First-principles data

Task: estimate the PET-OMat-S (machine-learned potential) result for Co6Pt5Mn in Cmmm.
Answer: V/N 12.5 A^3/atom

Q: What does rVV10 give for rock-salt SnTe in Fm-3m (-0.8% uniaxial strain along [001])?
A: The V/N is 33.4 A^3/atom.
Experimentally, unstrained SnTe (Fm-3m) has a volume of 31.55 Å³/atom (diffraction).

Task: estimate the r²SCAN result for Zn5PbSe2Te4 in P3m1.
Answer: V/N 28.9 A^3/atom

Task: estimate the GGA-PBEsol result for Cr2CoSe4 in C2/m ((001) biaxial strain, ε = +1.5%).
Answer: V/N 17.5 A^3/atom

Q: What does GGA-PBEsol give for Ni4SiGe3 in Pm ((010) biaxial strain, ε = -1.5%)?
A: The V/N is 12.7 A^3/atom.

Task: estimate the MACE-MPA-0+D3(BJ) (machine-learned potential) result for CClF3 in Cmc21 (remark: doubtful: it relaxed to a cell whose proportions differ from the given one's by over 8%).
Answer: V/N 16.7 A^3/atom

Task: estimate the GGA-PBEsol result for Zn2PbNa2S4 in C2/m.
Answer: V/N 22.7 A^3/atom

Task: estimate the SG4 result for ZrLaN2 in R-3m ((0001) biaxial strain, ε = +1.5%).
Answer: V/N 14.5 A^3/atom